Computed values

| crystal | symmetry | case | functional | remark | result | experimental value |
|---|---|---|---|---|---|---|
| CuInSn₂ | P4/mmm, tetragonal | - | HSE03 | - | lowest zone-center optical phonon frequency (negative if imaginary) -43.56 cm^-1 | - |
| CaCoSn | P4/nmm, tetragonal | - | HSE06 hybrid DFT | - | lowest zone-center optical phonon frequency (negative if imaginary) 81.67 cm^-1 | - |
| ordered W₀.₅Mo₀.₅S₂ | P-6m2, hexagonal | under biaxial strain of +4.5% in the (0001) plane | N12-SX | - | calculated electronic band gap 0.4 eV | unstrained W0.5Mo0.5S2 (alloy, P63/mmc): band gap = 1.4 eV (photoluminescence at ambient conditions) |
| HfTi2AlC4 | Pmmm | on the lattice of HfZr2AlC4 | HSE06 hybrid DFT | - | electronic DOS in a window of about ±0.2 eV centered on the Fermi energy 0.304 states/eV per atom | - |
| Al₃PSb₂ | P3m1, trigonal | -0.8% [0001] uniaxial strain | r2SCAN meta-GGA | - | average volume per atom 26 Å³ per atom | - |
| paramontroseite vanadium(IV) oxide | - | under biaxial strain of -1% in the (001) plane | HSE06 hybrid DFT | - | magnetic moment 0.3 Bohr magnetons per atom | - |
| AuCuSnZr | F-43m, cubic | - | GGA-PBEsol | doubtful | average Fermi velocity 4.277 10⁵ m/s | - |
| ordered Sn₀.₂Si₀.₃Ge₀.₅ | R3m, rhombohedral | applied [0001]–[1-100] shear of +0.75% | r2SCAN meta-GGA | - | calculated electronic band gap 0.0 eV | - |
| C2GeSi5 | Pmm2 | - | GGA-PBEsol | - | E_f 0.2 eV/atom | - |
| ordered Cd₀.₂₅Zn₀.₇₅Te | R3m, rhombohedral | +1.5% [11-20] uniaxial strain | GGA-PBEsol | - | lowest zone-center optical phonon frequency (negative if imaginary) 27.67 cm^-1 | - |
| Cd₂MgTe₄Zn | Amm2, orthorhombic | - | HSE06 hybrid DFT | doubtful: it includes the strain energy of another functional's geometry | energy of mixing ΔE_mix (reference states: MgZn₃Te₄ and MgCd₃Te₄, both in space group Amm2) 4.818 meV/atom | - |
| AuHS | Aem2, orthorhombic | - | TASK | - | calculated electronic band gap 3.0 eV | - |